First-principles data

Within WC, Si substituting for Ga in InGaAlP3 [P3m1] (1 in 4) (remark: doubtful) is found to have a net spin magnetisation per cell of 0.310 Bohr magnetons and a highest spin magnetic moment among all atomic sites of 0.030 Bohr magnetons.

SnSSe(110) [#74] (slab thickness = 10.6 Å) was studied in PBE+D3(BJ), where its CBM depth below vacuum equals 5.14 eV.

The (010) facet of gallium sesquitelluride (Ga2Te3) [#9] (slab thickness = 19.3 Å) was studied in PBE, where its nearest-neighbor distance averaged over all atoms equals 2.622 Å, its height difference between the highest and lowest nuclei in the film equals 17.66 Å and its separation of the closest pair of atoms equals 2.556 Å.

NaNCO [#8] was studied in PBE, where its calculated VBM–CBM gap equals 4.43 eV.

Within PBEsol, a neutral Hg vacancy (site 6 of 6) in Hg6SSe2Te3 [P3m1] (36-atom cell, from the pure elements) is found to have an E_form of 1.51 eV.

ScAl2N3 [Cc] was studied in PBE, where its hole eff. mass (directional harmonic avg.) equals 0.785 m_e.

Within r2SCAN+rVV10, a freestanding sheet of SnHfO3 [#148] (thickness of 2 layers) is found to have a VBM depth below vacuum of 5.24 eV.

Within PBE+D3, cubic gallium monophosphide is found to have a volume of 20.7 Å3/atom. When GaP (F-43m) is measured, the volume is 20.24 Å³/atom (diffraction).

The neutral tantalum vacancy in M-type lutetium orthotantalate [#15] (supercell of 24 atoms) was studied in PBEsol, where its net spin magnetisation per cell equals 5 Bohr magnetons and its highest spin magnetic moment among all atomic sites equals 1.070 Bohr magnetons.

Si3Ge [P-4m2] was studied in Tersoff (force field), where its highest Γ-point phonon frequency of the simulation cell equals 517.9 1/cm and its enthalpy of mixing ΔH_mix with respect to pure Fd-3m silicon and Fd-3m germanium equals 5.782 meV per atom.

A freestanding sheet of Sc2Se2Te [#166] (thickness of 3 layers) was studied in r2SCAN, where its VBM depth below vacuum equals 6.03 eV.

Within LDA, Br substituting for S (next to 3 Sn) in MoSn3S8 [R-3m] (6.25% Br) (remark: doubtful) is found to have a density of states N(E) averaged over approximately EF ± 0.4 eV of 0.364 states/eV per atom.

A neutral Al vacancy in GaAl3N4 [P-43m] (32-atom cell) was studied in LDA, where its net spin magnetisation per cell equals 3 Bohr magnetons and its highest spin magnetic moment among all atomic sites equals 0.408 Bohr magnetons.

Within PBE0@PBE, a freestanding sheet of yttrium oxide iodide (YOI) [#129] (thickness of 2 layers) is found to have a CBM depth below vacuum of 2.00 eV.

Within HSE06, InGaAlAs3(100) [#44] (slab thickness = 6.2 Å) is found to have a VBM depth below vacuum of 5.41 eV.

Within PBEsol, NaH4PO5 [#11] is found to have a volume of 9.5 Å3/atom.

Within PBE, MgZnO2(100) [#31] (slab thickness = 5.0 Å) is found to have a calculated direct gap Eg,dir of 2.269 eV. As measured, MgZnO2 (alloy, P63mc) has a band gap of 4.5 eV (film).

The neutral oxygen vacancy (site 2 of 8) in Mg2GaAl3O8 [#8] (supercell of 28 atoms) was studied in HSE06, where its calculated largest spacing between adjacent energy levels near the Fermi level equals 2.992 eV and its calculated highest occupied to lowest unoccupied eigenvalue gap equals 1.848 eV.

A neutral tin-on-germanium antisite defect (site 2 of 5) in SnGe5 [#156] (supercell size: 24 atoms, chemical potential limit: Ge-rich) was studied in LAK (remark: doubtful: it includes the strain energy of another functional's geometry), where its E_form equals 0.06 eV.

Within PBEsol, Pb5S3Te2 [#166] is found to have an E_f of -0.47 eV atom⁻¹.

Within PBE+D3(BJ), a sheet of WMo2ReS8 [Pm] (1 layer) is found to have a cleaving energy of 0.56 J m⁻².

Within r2SCAN+D3(BJ), the (11-20) facet of calcium subnitride (Ca2N) [#166] (slab thickness = 8.9 Å) (remark: doubtful: it includes the strain energy of another functional's geometry) is found to have a surface energy γ of 1.06 J m⁻².

MnFe2Co2 [C2/m] was studied in PET-OMat-S (machine-learned potential), where its Hill-averaged shear modulus GH equals 83.11 GPa and its Young's modulus E in the Hill approximation equals 207.3 GPa.

Within r2SCAN, SrCa2F6(10-10) [#164] (slab thickness = 10.2 Å) is found to have a CBM depth below vacuum of 0.98 eV.